Simulation summary

| crystal | symmetry | system | measured | functional | result |
|---|---|---|---|---|---|
| cubic diamond (carbon) | - | +1.6% isotropic strain within the (001) plane | unstrained C (diamond, Fd-3m): density = 3.5 g/cm³ (CVD) | DFT (PBEsol) | mass density 3.466 g/cm³; average nearest-neighbor distance ⟨d_NN⟩ 1.552 Å; min. C–1NN distance 1.552 Å; d_max from C to its first coordination shell 1.552 Å; lattice strain Δd/d_0 of the (001) planes -0.420 % |
| Pt3Ni2 | P-3m1 | - | - | DFT (PBEsol) | mass density 16.41 g/cm³; average nearest-neighbor distance ⟨d_NN⟩ 2.462 Å; unit cell dimension a 4.052 Å; unit cell dimension c 4.999 Å; average distance from the Pt site to the atoms in its nearest-neighbour shell 2.650 Å |
| Zn2BaSi2 | I4/mmm, no. 139 | - | a = 4.5, c = 10.2 Å | DFT (PBEsol) | mass density 5.453 g/cm³; average nearest-neighbor distance ⟨d_NN⟩ 2.665 Å; unit cell dimension a 4.441 Å; unit cell dimension c 10.01 Å; average distance from the Zn site to its 4 nearest neighbors 2.570 Å |
| AlScAs2 | P-4m2, no. 115 | - | - | DFT (PBEsol) | mass density 3.633 g/cm³; average nearest-neighbor distance ⟨d_NN⟩ 2.513 Å; unit cell dimension a 4.086 Å; unit cell dimension c 6.073 Å; average distance from the As site to its 4 nearest neighbors 2.547 Å |
| LaScO3 (lanthanum scandate) | P-6m2, no. 187 | - | LaScO3 (perovskite, Pnma): density = 5.786 g/cm³ (from unit-cell volume) | DFT (PBEsol) | mass density 4.210 g/cm³; average nearest-neighbor distance ⟨d_NN⟩ 2.208 Å; unit cell dimension a 5.940 Å; unit cell dimension c 2.993 Å; average distance from the Sc site to its 6 nearest neighbors 2.162 Å |
| CSi7 | R3m | - | - | DFT (PBEsol) | mass density 2.468 g/cm³; average nearest-neighbor distance ⟨d_NN⟩ 2.180 Å; unit cell dimension a 3.656 Å; unit cell dimension c 36.38 Å; average distance from the C site to its 4 nearest neighbors 2.112 Å |
| TlMgLi2 | Fm-3m, no. 225 | - | a = 6.796 Å (diffraction) | DFT (PBEsol) | mass density 5.434 g/cm³; average nearest-neighbor distance ⟨d_NN⟩ 2.887 Å; unit cell dimension a 6.668 Å; average distance from the Tl site to its 8 nearest neighbors 2.887 Å |
| Re2Ta | P-3m1, no. 164 | - | - | DFT (PBEsol) | mass density 19.79 g/cm³; average nearest-neighbor distance ⟨d_NN⟩ 2.702 Å; unit cell dimension a 4.412 Å; unit cell dimension c 2.754 Å; average distance from the Re site to its 8 nearest neighbors 2.722 Å |
| HgCd3Y4 | Im-3m, no. 229 | - | - | DFT (PBEsol) | mass density 7.438 g/cm³; average nearest-neighbor distance ⟨d_NN⟩ 3.188 Å; unit cell dimension a 7.361 Å; mean separation ⟨d⟩ between cadmium and its 8 closest neighbors 3.188 Å; mean separation ⟨d⟩ between mercury and its 8 closest neighbors 3.188 Å |
| delafossite YCuO2 | R-3m | - | a = 3.533, c = 17.136 Å (delafossite) | DFT (PBEsol) | mass density 5.093 g/cm³; average nearest-neighbor distance ⟨d_NN⟩ 1.919 Å; unit cell dimension a 3.510 Å; unit cell dimension c 16.91 Å; average distance from the Y site to its 6 nearest neighbors 2.266 Å |
| 2H-CuScO2 | - | - | a = 3.223, c = 11.413 Å (delafossite, 2H) | DFT (PBEsol) | mass density 4.626 g/cm³; average nearest-neighbor distance ⟨d_NN⟩ 1.890 Å; unit cell dimension a 3.208 Å; unit cell dimension c 11.32 Å; average distance from the Cu site to its 2 nearest neighbors 1.817 Å |
| TiTaC2 | P4/mmm, no. 123 | SL with (m, n) = (1, 1) | - | DFT (PBEsol) | mass density 10.03 g/cm³; average nearest-neighbor distance ⟨d_NN⟩ 2.179 Å; unit cell dimension a 3.099 Å; unit cell dimension c 4.358 Å; mean separation ⟨d⟩ between tantalum and its 6 closest neighbors 2.187 Å; mean separation ⟨d⟩ between titanium and its 6 closest neighbors 2.187 Å |
| TiLu3N4 | Pm-3m, no. 221 | - | - | DFT (PBEsol) | mass density 10.81 g/cm³; average nearest-neighbor distance ⟨d_NN⟩ 2.294 Å; unit cell dimension a 4.588 Å; mean separation ⟨d⟩ between lutetium and its 6 closest neighbors 2.294 Å; mean separation ⟨d⟩ between titanium and its 6 closest neighbors 2.294 Å |
| rock-salt scandium phosphide | - | - | density = 3.28 g/cm³ (X-ray), a = 5.312 Å (X-ray diffraction) | DFT (PBEsol) | mass density 3.486 g/cm³; average nearest-neighbor distance ⟨d_NN⟩ 2.625 Å; unit cell dimension a 5.250 Å; average distance from the P site to its 6 nearest neighbors 2.625 Å |
| antifluorite rubidium selenide | - | -1.2% isotropic strain within the (001) plane | unstrained Rb2Se (Fm-3m): density = 3.22 g/cm³ | r2SCAN meta-GGA | mass density 3.226 g/cm³; average nearest-neighbor distance ⟨d_NN⟩ 3.470 Å; min. Rb–1NN distance 3.470 Å; d_max from Rb to its first coordination shell 3.470 Å; lattice strain Δd/d_0 of the (001) planes 0.971 % |
| Rh2AlCu3O6 | C2/m, no. 12 | - | - | DFT (PBEsol) | mass density 6.540 g/cm³; average nearest-neighbor distance ⟨d_NN⟩ 1.874 Å; unit cell dimension a 5.191 Å; b lattice parameter 8.988 Å; unit cell dimension c 5.914 Å; conventional unit cell angle β 107.1 degrees |
| Ni2AlBe | Fm-3m, no. 225 | - | - | DFT (PBEsol) | mass density 6.168 g/cm³; average nearest-neighbor distance ⟨d_NN⟩ 2.376 Å; unit cell dimension a 5.487 Å; mean separation ⟨d⟩ between beryllium and its 8 closest neighbors 2.376 Å; mean separation ⟨d⟩ between aluminum and its 8 closest neighbors 2.376 Å |
| LiCa3 | Pm-3m | - | - | DFT (PBEsol) | mass density 1.456 g/cm³; average nearest-neighbor distance ⟨d_NN⟩ 3.715 Å; unit cell dimension a 5.254 Å; mean separation ⟨d⟩ between calcium and its 12 closest neighbors 3.715 Å; mean separation ⟨d⟩ between lithium and its 12 closest neighbors 3.715 Å |
| beta-tin Si | I41/amd | - | Si (α): density = 2.33 g/cm³ (298 K) | DFT (PBEsol) | mass density 3.102 g/cm³; average nearest-neighbor distance ⟨d_NN⟩ 2.480 Å; unit cell dimension a 4.784 Å; unit cell dimension c 2.628 Å; min. NN distance for Si 2.480 Å |
| CdBa | Pm-3m, no. 221 | - | a = 4.207 Å (CsCl type) | DFT (PBEsol) | mass density 5.816 g/cm³; average nearest-neighbor distance ⟨d_NN⟩ 3.591 Å; unit cell dimension a 4.147 Å; average distance from the Cd site to its 8 nearest neighbors 3.591 Å |
| NaCl-type strontium sulfide | - | +1% uniaxial strain parallel to [001] | unstrained SrS (NaCl type, Fm-3m): density = 3.7 g/cm³ | DFT (PBEsol) | mass density 3.712 g/cm³; average nearest-neighbor distance ⟨d_NN⟩ 2.980 Å; min. Sr–1NN distance 2.980 Å; d_max from Sr to its first coordination shell 3.014 Å; average lateral strain -0.130 % |
| MgCdSe2 | R-3m | - | - | DFT (PBEsol) | mass density 5.721 g/cm³; average nearest-neighbor distance ⟨d_NN⟩ 2.759 Å; unit cell dimension a 3.929 Å; unit cell dimension c 19.20 Å; average distance from the Mg site to its 6 nearest neighbors 2.743 Å |
| body-centered tetragonal indium | - | under 0.5 GPa | In (face-centred tetragonal, I4/mmm) at ambient pressure: density = 7.31 g/cm³ (293 K) | DFT (PBEsol) | mass density 7.531 g/cm³; average nearest-neighbor distance ⟨d_NN⟩ 3.267 Å; ΔV/V_0 -1.091 % |
| GaRe3 | Pm-3n, no. 223 | - | - | r2SCAN meta-GGA | mass density 17.88 g/cm³; average nearest-neighbor distance ⟨d_NN⟩ 2.515 Å; unit cell dimension a 4.887 Å; average distance from the Re site to its 14 nearest neighbors 2.840 Å |